DFT results

DFT-r2SCAN gives HfTaNb₂C₄ [Cmmm] a distance from Nb to its farthest first-shell neighbor of 2.258 Å.
DFT-PBE predicts that Zr2Ti3N5 [C2/m] has a density of states N(E) averaged over approximately E_F ± 0.2 eV of 0.423 states/eV per atom.
r²SCAN+rVV10 predicts that WMoSe₄ [P6̄m2] (remark: without LO-TO splitting) has a top zone-centre optical mode of 354 cm⁻¹.
DFT-PBEsol predicts that Ga3AlN2Sb2 [Pmm2] has a density of states N(E) averaged over approximately E_F ± 0.2 eV of 0.301 states/eV per atom.
MACE-MPA-0+D3(BJ) (machine-learned potential) predicts that SnPtS₂Se₂ [Pm] (-2.4% [010] uniaxial strain) has a strain-induced change in total energy of 4.205 meV atom⁻¹ and an applied uniaxial stress (σ > 0 for tension) of -2.555 GPa.
PET-OMat-S (machine-learned potential) predicts that PdIr [R-3m] (+1.2% biaxial strain in the (0001) plane) has a strain-induced change in total energy of 6.032 meV atom⁻¹ and an average in-plane stress (tensile positive) of 5.255 GPa.
DFT-PBE predicts that Mg₃P₂ [Pn3̄m] has a V/N of 21.8 Å3/atom. In experiments on it, the volume is 20.75 Å³/atom (diffraction).
rSCAN predicts that tetragonal BiFeO₃ has a net spin moment of 0.00 Bohr magnetons per atom. When BiFeO3 (perovskite) is measured, the saturation moment per atom is 0.01 μB (in a saturating field, 5 K, weak ferromagnetism of canted antiferromagnet, epitaxial film, SQUID magnetometry).
DFT-PBE gives PtPdF₈ [C2] (-1% [100] uniaxial strain) (remark: doubtful: the k-points may have missed a band edge, or a crossing of bands) a CBM effective mass of 3.78 mₑ.
DFT (LDA) gives BaCaRuO4 [I4mm] a N(E_F) of 0.561 states/eV per atom and a largest atomic spin magnetic moment of 0.000 μB.
DFT-PBE gives Cr₂WMoN₄ [Cm] a unit cell dimension a of 11.93 Å, a b-axis length of 2.797 Å, a c of 4.842 Å, a ρ of 9.882 g/cm³, an avg. NN distance r_NN of 2.072 Å and a ∠(a, c) of the conventional cell of 113.8 °.
PBE+D3(BJ) gives Al₄Se₃S [P3m1] a K_0 of 32 GPa.
HSE06@PBE predicts that K4HgP2 [R-3m] has a computed direct band gap of 1.597 eV.
DFT-PBE gives Rb₂PtS₂ [Immm] (-2.4% [100] uniaxial strain) a lowest q = 0 optical phonon frequency ν_opt (minus sign if imaginary) of 53.78 cm⁻¹, an orientationally averaged electronic relative permittivity ε_r,∞ of 5.232 and a long-wavelength refractive index n_∞ averaged over polarisation directions of 2.287.
DFT-PBE gives NiAg2Al5 [Pmm2] (+2.4% biaxial strain in the (001) plane) a density of states N(E) averaged over approximately E_F ± 0.2 eV of 0.317 states/eV per atom.
DFT-PBE predicts that Rb₂Sn₂H₅Br [P4/mmm] (at the lattice parameters of Rb₂Pb₂H₅Br) has an avg. NN distance r_NN of 2.509 Å and an average distance from the Sn site to its 5 nearest neighbors of 2.285 Å.